Computed values

1T-tantalum ditelluride in P-3m1, No. 164; r2SCAN+D3(BJ); V/N 27.2 Å3/atom; vs experiment: TaTe2 (C2/m): volume 26.32 Å³/atom (diffraction)
WPtCaO<sub>6</sub> in P312, No. 149; PET-OMat-S (machine-learned potential); V/N 13.5 Å3/atom
germanium diarsenide (GeAs<sub>2</sub>) in Pa-3, No. 205; PET-OMAD-S (machine-learned potential); V/N 20.4 Å3/atom
HgZn3Te3S in Cm; DFT (PBEsol); V/N 27.1 Å3/atom
Al<sub>2</sub>MgSe<sub>4</sub> in I-42m, No. 121, +1.5% isotropic strain within the (001) plane; TM; V/N 24.9 Å3/atom
rocksalt scandium nitride, -1.5% isotropic strain within the (110) plane; optB88-vdW; V/N 11.2 Å3/atom; vs experiment: unstrained ScN (Fm-3m): volume 11.46 Å³/atom (diffraction)
Zn<sub>3</sub>MgSe<sub>2</sub>Te<sub>2</sub> in P3m1, No. 156; DFT (LDA); V/N 25.3 Å3/atom
platinum disulfide (PtS<sub>2</sub>) in R-3m, No. 166; r2SCAN+D3(BJ); V/N 19.1 Å3/atom; vs experiment: PtS2 (P-3m1): volume 18.26 Å³/atom (diffraction)
MoTi<sub>2</sub>Cd in P4/mmm, No. 123; PET-OMat-S (machine-learned potential); V/N 17.6 Å3/atom
SnLiRbCl<sub>6</sub> in P312, No. 149, -1.6% isotropic strain within the (0001) plane; DFT (PBEsol); V/N 29.1 Å3/atom
Hg3ZnSe4 in I-42m; DFT (r2SCAN); V/N 27.6 Å3/atom
InScYN<sub>3</sub> in I4mm, No. 107, +0.8% isotropic strain within the (001) plane; DFT (LDA); V/N 12.7 Å3/atom
CdGa2S3Se in P1; SOGGA; V/N 22.6 Å3/atom
MgCdSSe in P-4m2, No. 115; PET-MAD-S 1.6 (machine-learned potential); V/N 25.6 Å3/atom
alpha-Hg<sub>3</sub>S<sub>2</sub>Cl<sub>2</sub>; MACE-MPA-0 (machine-learned potential); V/N 27.7 Å3/atom; vs experiment: volume 25.60 Å³/atom (diffraction)
CaMgZn in I4mm; DFT (PBEsol); V/N 23.4 Å3/atom
GaAuV<sub>4</sub> in Cmmm, No. 65; DFT (PBEsol); V/N 14.0 Å3/atom
TiMoWAl in P4mm; rSCAN; V/N 15.7 Å3/atom
BiCa<sub>2</sub>ScO<sub>6</sub> in R3, No. 146; DFT (PBEsol); V/N 13.1 Å3/atom
Li<sub>4</sub>K<sub>2</sub>AsSb in Pmm2, No. 25; HISS; V/N 25.5 Å3/atom
NbCu<sub>2</sub>TlS<sub>4</sub> in Ama2, No. 40; DFT (PBEsol); V/N 22.1 Å3/atom
AlIn<sub>4</sub>P<sub>4</sub>As in Imm2, No. 44; hybrid DFT (HSE06); V/N 25.1 Å3/atom
AuCs<sub>5</sub>Br<sub>4</sub> in I4/mmm, No. 139; r2SCAN+D3(BJ)-ATM; V/N 47.7 Å3/atom
ZnPt<sub>3</sub>V<sub>2</sub> in P4/mmm, No. 123; MS0; V/N 13.8 Å3/atom
lithium iodide (LiI) in P6<sub>3</sub>/mmc, No. 194; HSEsol+SOC; V/N 30.7 Å3/atom; vs experiment: LiI (Fm-3m): volume 27.00 Å³/atom (diffraction)
NaH2N in Pmmn; r2SCAN+D4; V/N 9.3 Å3/atom; vs experiment: NaH2N (Fddd): volume 11.79 Å³/atom (diffraction)
Ga<sub>5</sub>SbAs<sub>4</sub> in I-4, No. 82; DFT (r2SCAN); V/N 23.9 Å3/atom
Nb<sub>3</sub>TaC<sub>2</sub>N<sub>2</sub> in P3m1, No. 156; BEEF-vdW; V/N 11.3 Å3/atom
NiSiP in F-43m; DFT (PBEsol); V/N 13.5 Å3/atom
NbTaMg<sub>4</sub>N<sub>6</sub> in Cm, No. 8, under 2.5 GPa; DFT (PBEsol); V/N 12.0 Å3/atom
Zn<sub>2</sub>CuHf<sub>3</sub> in P4/mmm, No. 123; AM05; V/N 16.9 Å3/atom
Hg<sub>3</sub>BeMg<sub>2</sub>Te<sub>6</sub> in P3m1, No. 156; DFT (r2SCAN); V/N 32.8 Å3/atom